Task: estimate the BLYP result for neutral antisite Sr on the Cs sublattice in CsSrF$_{3}$ in P4/mbm (supercell size: 40 atoms).
Answer: calculated widest gap near the Fermi level 5.995 eV and calculated gap between filled and empty levels 0.000 eV

Q: What does HSE06 give for a neutral N interstitial in Sr3VN3 in Cmcm (28-atom cell)?
A: The calculated widest gap near the Fermi level is 1.211 eV, the calculated gap between filled and empty levels is 1.211 eV and the net spin moment of the cell is 1 μB.

Q: What does r²SCAN give for Cr incorporated on the Cu sublattice in CuAlTe$_{2}$ in I$\bar{4}$2d (1 in every 8 substituted)?
A: The calculated widest gap near the Fermi level is 1.112 eV and the calculated gap between filled and empty levels is 1.112 eV.
Experiment gives undoped CuAlTe2 (chalcopyrite, I-42d) a band gap of 2.06 eV (300 K).

Q: What does r²SCAN give for Se incorporated on the Br sublattice (site 2 of 2) in Fr$_{5}$AuBr$_{4}$ in Fmmm (1 in every 12 substituted)?
A: The calculated widest gap near the Fermi level is 2.115 eV and the calculated gap between filled and empty levels is 0.408 eV.

Task: estimate the PBE0 result for N incorporated on the O sublattice (site 2 of 3) in melilite-type Sr$_{2}$MnGe$_{2}$O$_{7}$ (1 in every 28 substituted) (remark: doubtful: the run may have ended in a false, metastable or unconverged electronic or spin state).
Answer: calculated widest gap near the Fermi level 2.336 eV and calculated gap between filled and empty levels 0.000 eV
In the lab, undoped Sr2MnGe2O7 (P-421m) shows a band gap of 3.5 eV (powder, diffuse reflectance).

Task: estimate the HSE06 result for Pt substituting for Si in reidite (ZrSiO4) in I41/a (1 in 8).
Answer: calculated widest gap near the Fermi level 3.341 eV and calculated gap between filled and empty levels 3.341 eV
In the lab, undoped ZrSiO4 (amorphous) shows a band gap of 6.0 eV.

Q: What does HSE06 give for Sn incorporated on the Ti sublattice in pseudobrookite-type Al$_{2}$TiO$_{5}$ (1 in every 6 substituted)?
A: The calculated widest gap near the Fermi level is 4.945 eV and the calculated gap between filled and empty levels is 4.945 eV.

Task: estimate the B3PW91 result for Cs$_{2}$K$_{2}$CdP$_{2}$ in R$\bar{3}$m.
Answer: calculated widest gap near the Fermi level 1.807 eV and calculated gap between filled and empty levels 1.807 eV

Task: estimate the HSE06 result for Se incorporated on the As sublattice (site 1 of 2) in Ga$_{4}$As$_{3}$Sb in Pmm2 (1 in every 12 substituted).
Answer: calculated widest gap near the Fermi level 0.626 eV and calculated gap between filled and empty levels 0.000 eV
Experimentally, GaAs0.75Sb0.25 (alloy, F-43m) has a band gap of 1.08 eV (film, 300 K, photoemission).

Q: What does HSE03 give for chalcopyrite ZnSiP2 in I-42d?
A: The calculated widest gap near the Fermi level is 1.843 eV and the calculated gap between filled and empty levels is 1.843 eV.
In the lab, it shows a band gap of 2.13 eV (77 K, pseudodirect, possibly indirect or defect-related; E perpendicular to c, absorption).

Task: estimate the DD-r2SCANH+SOC result for CsCuS$_{4}$ in P2$_{1}$2$_{1}$2$_{1}$.
Answer: calculated widest gap near the Fermi level 3.629 eV and calculated gap between filled and empty levels 3.629 eV

Task: estimate the HSE06 result for Cd substituting for Al (site 1 of 2) in InGaAl2S6 in R3 (1 in 6).
Answer: calculated widest gap near the Fermi level 2.123 eV, calculated gap between filled and empty levels 0.000 eV, net spin moment of the cell 0.999 μB and largest spin moment on one atom 0.102 μB

Q: What does r²SCAN give for Pb incorporated on the Ga sublattice in GaAl$_{3}$Sb$_{4}$ in Pm (1 in every 4 substituted)?
A: The calculated widest gap near the Fermi level is 0.395 eV and the calculated gap between filled and empty levels is 0.000 eV.

Q: What does LDA give for neutral antisite Pt on the Se sublattice in HfPtS$_{2}$Se$_{2}$ in P$\bar{3}$m1 (supercell size: 24 atoms)?
A: The calculated widest gap near the Fermi level is 0.349 eV and the calculated gap between filled and empty levels is 0.349 eV.

Task: estimate the HSE06 result for a neutral Cu interstitial in SrGeF$_{6}$ in R$\bar{3}$ (supercell size: 32 atoms) (remark: doubtful).
Answer: calculated widest gap near the Fermi level 2.860 eV

Task: estimate the evGW0@r2SCAN result for a neutral In-on-Al antisite in InGa2AlSb4 in P-4m2 (32-atom cell).
Answer: calculated widest gap near the Fermi level 0.800 eV and calculated gap between filled and empty levels 0.800 eV